Computed values

HSEsol run on triclinic C16H14IN3Se2 [P1] finished: calculated smallest direct gap = 3.598 eV
evGW0@r²SCAN run on orthorhombic SrTaNO2 [Ima2] finished: calculated smallest direct gap = 1.890 eV [experiment: SrTaNO2 (tetragonal perovskite, I4/mcm): band gap 2.1 eV (powder, diffuse reflectance)]
sX-LDA run on HI3 [P21/m], at 3 GPa finished: calculated smallest direct gap = 0.770 eV
r²SCAN+D3(BJ) run on rhombohedral Sr3Bi2Se6 [R-3m] finished: calculated smallest direct gap = 0.976 eV
HSE06 run on monoclinic K2Fe2AlGaH12 [C2], +3% (001) biaxial strain finished: calculated smallest direct gap = 3.509 eV
WC run on Rb3KZn2Pb2 [Pm], -1.5% biaxial strain in the (001) plane (remark: doubtful: the gap is so narrow that the bands may be crossed or inverted) finished: calculated smallest direct gap = 0.284 eV
r²SCAN+D3(BJ) run on triclinic C19H14F6N2 [P-1], under 1 GPa pressure finished: calculated smallest direct gap = 1.875 eV
vdW-DF2 run on trigonal Pb3Mg3SSe5 [P3m1], +3% shear deformation between [0001] and [1-100] finished: calculated smallest direct gap = 0.990 eV
LDA run on monoclinic SnS2 [P21/c], -1% (100) biaxial strain finished: calculated smallest direct gap = 1.849 eV [experiment: unstrained SnS2 (CdI2 type, P-3m1): smallest direct gap 2.88 eV (single crystal, forbidden direct transitions, optical absorption)]
HSE06 run on Sr2PI [R-3m], on the lattice of Sr2AsI finished: calculated smallest direct gap = 2.586 eV, hole mass (harmonic mean over directions) = 0.803 m_e, shear modulus (Hill average) = 16.79 GPa, Young's modulus (Hill average) = 41.15 GPa, elastic constant C11 = 55.63 GPa, elastic constant C12 = 13.17 GPa
HSE06 run on trigonal CaTlO6I [P312], fixed BaTlO6I cell finished: calculated smallest direct gap = 3.001 eV, elastic constant C11 = 62.18 GPa, elastic constant C12 = 131.7 GPa, elastic constant C13 = -1.15 GPa, elastic constant C33 = 48.64 GPa, elastic constant C44 = 1.88 GPa
GW (G₀W₀@PBE) run on rhombohedral In4Si3GeO14 [R-3m] finished: calculated smallest direct gap = 3.787 eV, median energy of the optical transitions = 12.26 eV